[HSE06] Al2InN4Sc (space group P-4m2), +0.8% biaxial strain in the (001) plane: volume per atom = 13 Å^3/atom
[rVV10] Fe2I6Pb (space group C2/m): E_f = -0.6 eV/atom [measured: Fe2I6Pb (phase not stated): formation enthalpy -0.4895 eV/atom]
[HISS] GaIn3Sc4Sr4 (space group I4mm), -1% uniaxial strain along [110]: ΔE vs. the undeformed cell = 0.747 meV per atom, applied uniaxial stress (σ > 0 for tension) = -0.739 GPa
[HSE06] BeCdS2SeZn (space group P2_1): calculated electronic band gap = 3.1 eV
[PBEsol] CoIrNb (space group P6_3/mmc), at 12 GPa: near-Fermi-level density of states (DOS, window half-width ≈ 0.2 eV) = 0.733 states/eV per atom
[rev-vdW-DF2] Ba2LiCu (space group P4/mmm) (remark: doubtful: it includes the strain energy of another functional's geometry): E_f = 0.0 eV/atom
[r²SCAN] CHfN5Ti5 (space group P3m1): near-Fermi-level density of states (DOS, window half-width ≈ 0.4 eV) = 0.360 states/eV per atom
[PBEsol] In4AsSb3 (space group Pmm2), -2% biaxial strain in the (001) plane: lowest optical-branch frequency at the BZ center (negative for an imaginary mode) = 33.24 1/cm
[PBEsol] AlPbPt (space group F-43m): bulk modulus = 106 GPa
[HSE06] Be2GeP4Sn (space group I-4) (remark: without LO-TO splitting): maximum zone-center phonon frequency (no LO-TO splitting) = 610 1/cm
[PBEsol] AlMnS2ScSe2 (space group P1) (remark: doubtful: the cell and its end members may not have kept one structure): excess enthalpy over a mechanical mixture of P1 MnSc2S2Se2 and P1 MnAl2S2Se2 = 8.019 meV per atom
[PBEsol] CuMoTi2 (space group P4/mmm): elastic stiffness coefficient c13 = 105.1 GPa, elastic stiffness coefficient c33 = 231.0 GPa, elastic stiffness coefficient c44 = 38.94 GPa, Poisson's ratio ν_H in the Hill approximation = 0.360, longitudinal sound speed in the polycrystalline material = 5.547 km s⁻¹, shear sound speed (polycrystalline) = 2.596 km s⁻¹
[LDA] AgW3 (space group Cmmm): E_f = 0.3 eV/atom
[PBEsol] AlInMgSe4 (space group I-4): bulk modulus = 31 GPa
[r²SCANh] CdHg3Zn2Te6 (space group P3m1): calculated E_g^dir = 0.753 eV
[r²SCAN] BrTeY (space group P4/nmm), on the lattice of YTeCl: calculated electronic band gap = 0.9 eV
[HSE06] Ta5V (space group P4/mmm), +3% uniaxial strain along [110], other dimensions held: calculated electronic band gap = 0.0 eV
[HISS+SOC] AgBaMg2Zn (space group I4mm): calculated electronic band gap = 0.0 eV
[PET-OMat-S (machine-learned potential)] rock-salt InP (space group Fm-3m), -2.25% uniaxial strain along [111]: volume per atom = 21 Å^3/atom [measured: unstrained InP (F-43m): volume 25.03 Å³/atom (diffraction)]
[PBEsol] AgGa2NaS4 (space group I-4): static k value = 9
[r²SCAN+SOC] Cs2HgCl (space group Cmcm): E_f = -1.2 eV/atom
[PBEsol+D3(BJ)] γ-Ge3N4: calculated E_g^dir = 2.194 eV
[HSE06] Ge2MoTi3 (space group P-3m1): calculated electronic band gap = 0.0 eV
[HSE06] Au3LiY4 (space group P4/mmm), -1.2% biaxial strain in the (001) plane (remark: without LO-TO splitting): maximum zone-center phonon frequency (no LO-TO splitting) = 336 1/cm
[r²SCAN] AsGaIn4Sb4 (space group Imm2), at 3 GPa: longest In–neighbour distance in the first coordination sphere = 2.770 Å, ΔV/V_0 = -5.424 %
[r²SCAN] Al7As5InP3 (space group R3m): harmonic mean of the directional hole effective masses = 0.326 m₀
[GAM] CuGa2SrZn (space group I-4m2): E_f = -0.1 eV/atom
[LDA] PdV (space group P4/mmm): Debye temperature from elastic constants = 477.6 K
[vdW-DF-C09] Hf2O5Sc2Se2 (space group I4/mmm): harmonic mean of the directional hole effective masses = 0.509 m₀
[PET-MAD-S 1.6 (machine-learned potential)] Br3PSr3 (space group Pm-3m): lowest optical-branch frequency at the BZ center (negative for an imaginary mode) = 24.59 1/cm
[vdW-DF3-opt2] AsRuTe (space group P2_1/c): calculated E_g^dir = 1.171 eV
[AM05] P2Sr3 (space group P-3m1): calculated electronic band gap = 0.6 eV